First-principles data

Q: What does r2SCAN give for Ca1 La1 Mg1 O6 Ta1 (P21, #4)?
A: The average volume per atom is 12 Å3/atom.

Q: What does r2SCAN+rVV10 give for tellurobismuthite (bismuth telluride) (no spin)?
A: The average volume per atom is 35 Å3/atom.
Experimentally, Bi2Te3 (R-3m) has a volume of 33.95 Å³/atom (diffraction).

Q: What does r2SCAN give for Mg5 Rh6 Sb1 (Immm, #71)?
A: The average volume per atom is 15 Å3/atom.

Q: What does r2SCAN+U+rVV10 give for Ni4 O12 P3 (I-42d, #122)?
A: The average volume per atom is 10 Å3/atom.